r²SCAN+D3(BJ) predicts that a 2D slab of triclinic Cd3Br4Cl2 (P-1, no. 2) (1 layer) has a calculated band-gap energy of 4.1 eV.
rev-vdW-DF2 gives rhombohedral TaCu3SeS3 (R3m, no. 160) a calculated band-gap energy of 1.8 eV.
DFT-HSE06 predicts that the (1 0 0) surface of tetragonal ordered AlP0.5As0.5 (P-4m2, no. 115) (17.9 Å film) has a calculated band-gap energy of 1.7 eV.
PBE+D3(BJ) gives a 2D slab of Sb3Ga3Se6Te2S a calculated band-gap energy of 0.3 eV.
DFT-PBE predicts that the (100) surface of Ni3IrGe2Si2 (I4mm) (11.6 Å film) has a calculated band-gap energy of 0.0 eV.
HSE03 predicts that a sheet of SnSSe (P21/m) (1 layer) has a calculated band-gap energy of 1.4 eV. When SnSSe (alloy, P-3m1) is measured, the band gap is 1.59 eV (nanostructure, diffuse reflectance).
DFT (LDA) predicts that monoclinic S (C2, no. 5) (remark: doubtful: it relaxed to a cell whose proportions differ from the given one's by over 8%) has a calculated band-gap energy of 1.3 eV. Experimentally, S (Fddd) has a band gap of 2.6 eV (300 K).
DFT (LDA) gives a 2D slab of rhombohedral ReNa2I6 (R-3, no. 148) (2 layers) a calculated band-gap energy of 0.5 eV.
DFT-PBE predicts that ilmenite-type SnZnO3 (R-3, no. 148) has a calculated band-gap energy of 1.5 eV. As measured, it has a band gap of 3.7 eV (powder, optical absorption).
WC gives BaSrSi4 (I-4m2) a calculated band-gap energy of 0.0 eV.
DFT-r2SCAN gives a sheet of ZrSnS2Se2 (Pm) (2 layers) a calculated band-gap energy of 0.0 eV.
HSE06@PBE predicts that rhombohedral MoS2 has a calculated band-gap energy of 1.2 eV.
HSEsol predicts that monoclinic GaIn2Sc3N6 (C2/m, no. 12) has a calculated band-gap energy of 1.3 eV.
DFT-PBE gives the (1 1 0) surface of zincblende CdSe (10.8 Å film) a calculated band-gap energy of 1.2 eV. When bulk CdSe (zincblende, F-43m) is measured, the band gap is 1.67 eV.
TPSS predicts that the (11-20) surface of rhombohedral BiSb (R3m, no. 160) (4.4 Å film) has a calculated band-gap energy of 0.0 eV.
DFT-PBEsol predicts that orthorhombic ordered Na0.5Li0.5H2N (Fdd2, no. 43) has a calculated band-gap energy of 2.2 eV.
DFT-PBEsol gives cubic AlTi3N4 (P-43m, no. 215) a calculated band-gap energy of 0.0 eV.
HSE06@PBE gives a sheet of 3R-WS2 (R3m) (2 layers) a calculated band-gap energy of 1.9 eV. When WS2 (R3m) is measured, the optical gap is 2.0 eV (nanostructure, 1 layer, 295 K, photoluminescence).
DFT-PBEsol gives Ca2TiSnO6 (R3) a calculated band-gap energy of 3.2 eV.
rev-vdW-DF2 gives a 2D slab of delta-GaSe (3 layers) a calculated band-gap energy of 1.1 eV. Experimentally, GaSe (P63mc) has a band gap of 3.0 eV (film, 2 layers, 77 K, scanning tunnelling spectroscopy).
DFT-PBEsol predicts that SnPb2Mg3Se6 (C2/m) has a calculated band-gap energy of 0.6 eV.
DFT-HSE06 predicts that a 2D slab of rhombohedral ScGeBiTe4 (R3m, no. 160) (1 layer) has a calculated band-gap energy of 1.3 eV.
optB88-vdW gives cubic ordered BeSe0.75S0.25 (P-43m, no. 215) a calculated band-gap energy of 2.9 eV.
DFT-r2SCAN predicts that TiWTaC3 (P3m1) has a calculated band-gap energy of 0.0 eV.